When ordered Mg0.4Cd0.6Te (R3m) (+1% uniaxial strain along [0001]) is calculated with DFT-r2SCAN, the calculated minimum direct band gap is 1.623 eV. As measured, Mg0.4Cd0.6Te (alloy, F-43m) has a band gap of 2.35 eV (film, 5 K).
When a freestanding sheet of Hf2TiS6 is calculated with DFT (LDA), the E_vac − E_CBM is 5.80 eV.